Calculated properties

At the r2SCAN meta-GGA level, the (101) face of CaGa2Pt4 [P42/mnm] shows a surface energy of 1.5 J/m2. According to r2SCAN+U+rVV10, the (100) face of O6Ti2V [P42/mnm] has a surface energy of 1.2 J/m2. In the lab, AsBa2 (I4/mmm) shows a volume of 38.07 Å³/atom (diffraction). According to r2SCAN meta-GGA, AsBa2 [I4/mmm] has a volume of 38 Å³/atom. Experimentally, MgSe (zincblende, F-43m) has a band gap of 4.0 eV. At the B3LYP level, rock-salt MgSe [Fm-3m] shows a calculated band gap of 3.0 eV. At the r2SCAN+rVV10 level, the (001) face of Hg7In32Se24Tc [P1] shows a surface energy of 0.4 J/m2. At the r2SCAN meta-GGA level, RhSn3 [Cmce] shows a formation energy of -0.3 eV/atom. According to RPBE, the (010) face of AlBV [Cmcm] has an adsorption energy of O by RPBE of -1.166 eV. According to r2SCAN meta-GGA, IrZr [Cmcm] has a density of 12.87 g/cm³, an energy above competing phases of -122 meV/atom, a cohesive energy of 7.36 eV/atom and a states at Fermi level of 0.32 per eV per atom.